Calculated properties

Within r2SCAN+SOC, trigonal LaLi₃As₂ in P3̄m1, No. 164 is found to have a hole effective mass (harmonic mean over directions) of 0.438 m_0.

orthorhombic HgCo₅ in Cmmm, No. 65 was studied in DFT-PBEsol, where its bulk modulus B0 equals 198 GPa.

rhombohedral In₃Al₄As₄Bi₃ in R3m, No. 160 (1 GPa) was studied in PET-OMat-S (machine-learned potential), where its average volume per atom equals 30 A^3/atom.

C8H18As2O4 in C2/m (at 4 GPa) was studied in HSE06+BSE, where its binding energy of the first direct exciton equals 2.837 eV and its lowest bright exciton energy equals 4.297 eV.

rhombohedral NbS₂ in R3̄m, No. 166 (+2.4% (0001) biaxial strain) was studied in HSE12s, where its DOS within ~0.2 eV of EF equals 0.599 states/eV per atom and its mean Fermi speed equals 4.800 10⁵ m/s.

trigonal ordered ZnS₀.₅Se₀.₂₅Te₀.₂₅ in P3m1, No. 156 (uniaxial [0001] strain of +1%) was studied in HSE06@PBE, where its calculated energy gap equals 1.0 eV.

Within DFT-r2SCAN, orthorhombic NiRhMo₂ in Pmmn, No. 59 (+2.25% (001) biaxial strain) is found to have an average volume per atom of 14 A^3/atom.

tetragonal VGeO₄ in I4̄, No. 82 was studied in MACE-MPA-0 (machine-learned potential) (remark: doubtful: it relaxed to a cell whose proportions differ from the given one's by over 8%; without LO-TO splitting), where its highest optical phonon frequency at Γ equals 851 cm^-1.

Mg2RhCuO6 in R3 was studied in optPBE-vdW, where its DOS within ~0.2 eV of EF equals 0.623 states/eV per atom.

rhombohedral RuNa₂Br₆ in R3̄, No. 148 was studied in revTPSS (remark: doubtful: it includes the strain energy of another functional's geometry), where its E_form equals -0.9 eV atom⁻¹.

Within vdW-DF-cx, PdNi2InSb in P3m1 is found to have a DOS within ~0.2 eV of EF of 0.559 states/eV per atom.

When GaAs (F-43m) is measured, the bulk modulus is 75.5 GPa. rock-salt GaAs was studied in DFT-PBEsol, where its bulk modulus B0 equals 83 GPa.

In the lab, unstrained MgGeO3 (C2/c) shows a volume of 10.88 Å³/atom (293 K, diffraction). Within DFT-r2SCAN, orthopyroxene MgGeO₃ (-1.5% (001) biaxial strain) is found to have an average volume per atom of 11 A^3/atom.

tetragonal Nb₃Si₂ in P4/mbm, No. 127 (10 GPa) was studied in DFT (LDA), where its calculated energy gap equals 0.0 eV.

Within DFT-HSE06, tetragonal Li₂Pb₂STeF₂ in P4mm, No. 99 is found to have a calculated energy gap of 1.6 eV.

trigonal In₂Au₂Sb in P3m1, No. 156 was studied in DFT-r2SCAN, where its calculated energy gap equals 0.0 eV.

tetragonal Zn₂GePbAs₄ in I4̄2m, No. 121 was studied in LAK, where its DOS within ~0.2 eV of EF equals 0.037 states/eV per atom.

monoclinic IrBa₃O₆ in C2/m, No. 12 (-1.2% (010) biaxial strain) was studied in mBEEF, where its largest local magnetic moment (spin contribution) equals 1.580 μB.

Within HSEsol+SOC, Nb6AgHg3 in Amm2 is found to have a DOS within ~0.2 eV of EF of 0.388 states/eV per atom.

trigonal Sn₃Ga₃Cu₄ in P3m1, No. 156 was studied in MACE-MPA-0 (machine-learned potential), where its E_form equals 0.0 eV atom⁻¹.

Within DFT-r2SCAN, trigonal Sn₄CuAuPd₂ in P3̄m1, No. 164 is found to have an average volume per atom of 20 A^3/atom.

Within DFT-r2SCAN, monoclinic WNbV₁₀ in C2/m, No. 12 (Immm ordered phase) is found to have a DOS within ~0.4 eV of EF of 1.453 states/eV per atom and an energy relative to the ordered C2/m structure of -0.995 meV/atom.

trigonal Pt₃NbS₃Se₅ in P3m1, No. 156 (uniaxial [0001] strain of +1.5%) was studied in r2SCAN+D3(BJ), where its DOS within ~0.4 eV of EF equals 0.292 states/eV per atom, its E_strained − E_unstrained equals 0.323 meV/atom and its uniaxial stress σ (positive in tension) equals 0.357 GPa.

Within DFT-HSE06, orthorhombic ordered La₂GeS₀.₅Se₀.₅ in Cmmm, No. 65 (remark: doubtful: it includes the strain energy of another functional's geometry) is found to have an energy relative to the ordered P2/m structure of -28.20 meV/atom.